Computed values

Within r2SCAN, Pb15Zr16ReO48 (Cm, No. 8) (remark: the magnetic order is undecided) is found to have a largest atomic moment of 0.46 μB, a magnetisation of 0.01 T and a lead of parallel spins over the best other order of 0.0 meV per magnetic atom.

Within r2SCANh, Sr15PdGe16O48 (Imm2, No. 44) (remark: the magnetic order is undecided) is found to have a largest atomic moment of 1.25 μB and a magnetisation of 0.03 T.

TiV2O4 (Fd-3m, No. 227) was studied in r2SCAN+rVV10, where its largest atomic moment equals 2.00 μB, its magnetisation equals 0.00 T and its lead of parallel spins over the best other order equals -275 meV per magnetic atom.

Within r2SCAN+U, Sr16CuCo7Te8O48 (P-1, No. 2) (remark: the magnetic order is undecided) is found to have a largest atomic moment of 2.61 μB, a magnetisation of 0.02 T and a lead of parallel spins over the best other order of -15 meV per magnetic atom.

TlMnTeO6 (P312, No. 149) was studied in r2SCAN, where its largest atomic moment equals 2.38 μB, its magnetisation equals 0.23 T, its size of the spin polarisation at Fermi level equals 11 % and its lead of parallel spins over the best other order equals 5 meV per magnetic atom.

La2YAs2 (R-3m, No. 166) was studied in r2SCAN, where its largest atomic moment equals 0.30 μB, its magnetisation equals 0.00 T, its size of the spin polarisation at Fermi level equals 0.00 % and its lead of parallel spins over the best other order equals -11 meV per magnetic atom.

manganese orthotellurate (Mn3TeO6) (R-3, No. 148) was studied in HSE06, where its largest atomic moment equals 4.20 μB, its magnetisation equals 0.00 T and its lead of parallel spins over the best other order equals -19 meV per magnetic atom.

Within r2SCAN, Bi2MgMnO6 (P2_1/c, No. 14) is found to have a largest atomic moment of 2.47 μB, a magnetisation of 0.00 T and a lead of parallel spins over the best other order of -9 meV per magnetic atom.

Within PBEsol, PuCo2B2 (I4/mmm, No. 139) is found to have a largest atomic moment of 4.45 μB, a magnetisation of 0.98 T, a size of the spin polarisation at Fermi level of 79 % and a lead of parallel spins over the best other order of 39 meV per magnetic atom.

Within r2SCAN+U, Ti15VO24 (P1) (remark: the magnetic order is undecided) is found to have a largest atomic moment of 2.04 μB, a magnetisation of 0.00 T and a lead of parallel spins over the best other order of -5 meV per magnetic atom.

Within r2SCAN+U, CuV5O12 (C2/m, No. 12) is found to have a largest atomic moment of 0.83 μB, a magnetisation of 0.25 T and a lead of parallel spins over the best other order of 2 meV per magnetic atom.

Within r2SCAN, Fe5Si2B (I4/mcm, No. 140) is found to have a largest atomic moment of 2.36 μB, a magnetisation of 0.00 T, a size of the spin polarisation at Fermi level of 0.00 % and a lead of parallel spins over the best other order of -5 meV per magnetic atom.

Within r2SCAN, Mn5Co6Si (Immm, No. 71) is found to have a largest atomic moment of 3.08 μB, a magnetisation of 1.81 T, a size of the spin polarisation at Fermi level of 100 % and a lead of parallel spins over the best other order of 60 meV per magnetic atom.

Ta2MnFe3 (P6_3/mmc, No. 194) was studied in r2SCAN, where its largest atomic moment equals 2.60 μB, its magnetisation equals 0.30 T, its size of the spin polarisation at Fermi level equals 1 % and its lead of parallel spins over the best other order equals -25 meV per magnetic atom.

Sc6Pd7Al16 (Fm-3m, No. 225) was studied in r2SCAN+rVV10 (remark: the magnetic order is undecided), where its largest atomic moment equals 0.28 μB, its magnetisation equals 0.08 T, its size of the spin polarisation at Fermi level equals 12 % and its lead of parallel spins over the best other order equals 0.0 meV per magnetic atom.

TiCoSi (P-62m) was studied in r2SCAN, where its largest atomic moment equals 0.92 μB, its magnetisation equals 0.00 T, its size of the spin polarisation at Fermi level equals 0.00 % and its lead of parallel spins over the best other order equals -30 meV per magnetic atom.

Within r2SCAN, α-FeB2O4 is found to have a largest atomic moment of 3.37 μB, a magnetisation of 0.00 T and a lead of parallel spins over the best other order of -5 meV per magnetic atom.

Within r2SCAN, Cu3Se2 (P-421m) (remark: the magnetic order is undecided) is found to have a largest atomic moment of 0.11 μB, a magnetisation of 0.07 T, a size of the spin polarisation at Fermi level of 25 % and a lead of parallel spins over the best other order of 2 meV per magnetic atom.

Fe7Si4O16 (P2_1/c, No. 14) was studied in r2SCAN+U, where its largest atomic moment equals 3.99 μB, its magnetisation equals 0.00 T and its lead of parallel spins over the best other order equals -37 meV per magnetic atom.

V7O13 (P-1, No. 2) was studied in r2SCAN+U, where its largest atomic moment equals 1.35 μB, its magnetisation equals 0.52 T, its size of the spin polarisation at Fermi level equals 100 % and its lead of parallel spins over the best other order equals 5 meV per magnetic atom.

BaNi2(AsO4)2 (R-3, No. 148) was studied in r2SCAN, where its largest atomic moment equals 1.66 μB, its magnetisation equals 0.00 T and its lead of parallel spins over the best other order equals -7 meV per magnetic atom. Measurements on BaNi2(AsO4)2 (R-3) find an ordered moment of 2 μB (for Ni, 4.2 K, neutron diffraction).

Within r2SCAN+rVV10, Rh7MoSe36Cl24 (P1) (remark: the magnetic order is undecided) is found to have a largest atomic moment of 1.71 μB, a magnetisation of 0.02 T and a lead of parallel spins over the best other order of 0.0 meV per magnetic atom.

Within r2SCAN, Hf4NiIr (I422, No. 97) (remark: the magnetic order is undecided) is found to have a largest atomic moment of 0.08 μB, a magnetisation of 0.05 T and a size of the spin polarisation at Fermi level of 5 %.

Mn5B6 (Cmmm) was studied in r2SCAN, where its largest atomic moment equals 2.43 μB, its magnetisation equals 1.46 T, its size of the spin polarisation at Fermi level equals 23 % and its lead of parallel spins over the best other order equals 8 meV per magnetic atom.

Within r2SCAN, V3Mo2O12 (Pbcn, No. 60) is found to have a largest atomic moment of 0.56 μB, a magnetisation of 0.13 T, a size of the spin polarisation at Fermi level of 98 % and a lead of parallel spins over the best other order of 22 meV per magnetic atom.

Hg7Cd4MoTe8S4 (P1) was studied in r2SCAN+rVV10, where its largest atomic moment equals 2.24 μB, its magnetisation equals 0.00 T, its size of the spin polarisation at Fermi level equals 0.00 % and its lead of parallel spins over the best other order equals -19 meV per magnetic atom.

Within r2SCAN, EuAlF5 (Immm) (remark: the magnetic order is undecided) is found to have a largest atomic moment of 6.74 μB, a magnetisation of 0.78 T and a lead of parallel spins over the best other order of 0.0 meV per magnetic atom.

Within r2SCAN+rVV10, Ce2Ag5CdTe6 (P1) is found to have a largest atomic moment of 1.29 μB, a magnetisation of 0.09 T and a lead of parallel spins over the best other order of 1 meV per magnetic atom.

SrVO3 (P4/mbm, No. 127) was studied in r2SCAN+U, where its largest atomic moment equals 0.74 μB, its magnetisation equals 0.00 T and its lead of parallel spins over the best other order equals -31 meV per magnetic atom.

Within r2SCAN, α-uranium disilicide (remark: the magnetic order is undecided) is found to have a largest atomic moment of 2.15 μB, a magnetisation of 0.00 T, a size of the spin polarisation at Fermi level of 0.00 % and a lead of parallel spins over the best other order of -2 meV per magnetic atom.

MgV4O8 (Imm2, No. 44) was studied in r2SCAN+U, where its largest atomic moment equals 1.39 μB, its magnetisation equals 0.00 T and its lead of parallel spins over the best other order equals -9 meV per magnetic atom.

Within r2SCAN, Dy2ThGa4 (Immm, No. 71) (remark: 4f moments left out; the magnetic order is undecided) is found to have a largest atomic moment of 0.05 μB, a magnetisation of 0.02 T and a size of the spin polarisation at Fermi level of 7 %.